DFT results

Task: estimate the r²SCAN result for SrYNi10 [Pmmm, No. 47].
Answer: volume 13.7 Å³ per atom

Q: What does r²SCAN give for ZrCrSi2 [Pbam, No. 55]?
A: The volume is 15.1 Å³ per atom.

Q: What does r2SCAN+rVV10 give for LiBa2PaS5 [Cmc2_1, No. 36]?
A: The volume is 26.2 Å³ per atom.

Q: What does r2SCAN+rVV10 give for Rb7NbAs4 [Pmn2_1, No. 31]?
A: The volume is 35.4 Å³ per atom.
When it is measured, the volume is 36.18 Å³/atom (diffraction).

Q: What does r2SCAN+rVV10 give for NaCuIn2Te4 [I-4, No. 82]?
A: The volume is 33.4 Å³ per atom.

Task: estimate the r²SCAN result for V3Al [P4/mmm, No. 123].
Answer: volume 14.2 Å³ per atom

Q: What does r²SCAN give for Mg4PdPt15 [P4/mmm, No. 123]?
A: The volume is 15.2 Å³ per atom.

Task: estimate the r2SCAN+rVV10 result for RaHgO2 [R-3m, No. 166].
Answer: volume 25.2 Å³ per atom

Q: What does r2SCAN+rVV10 give for Ta3SI7 [P3m1, No. 156]?
A: The volume is 30.5 Å³ per atom.

Task: estimate the r²SCAN result for Ti4Ir7Si6 [Im-3m, No. 229].
Answer: volume 14.4 Å³ per atom

Task: estimate the r²SCAN result for LiBe2AlSe4 [I-42m].
Answer: volume 19.8 Å³ per atom

Q: What does r2SCAN+U give for Rb3Sr2PuO6 [C2/m, No. 12]?
A: The volume is 18.6 Å³ per atom.

Q: What does r²SCAN give for Sr3Zn2Al [Pnma]?
A: The volume is 32.7 Å³ per atom.

Task: estimate the r2SCAN+rVV10 result for CsMgPuSe3 [Cmcm, No. 63].
Answer: volume 32.1 Å³ per atom

Task: estimate the r²SCAN result for Na3MnSc3Se8 [R-3m, No. 166].
Answer: volume 23.8 Å³ per atom

Q: What does r2SCAN+rVV10 give for TlSb(CO3)2 [C2/c, No. 15]?
A: The volume is 14.4 Å³ per atom.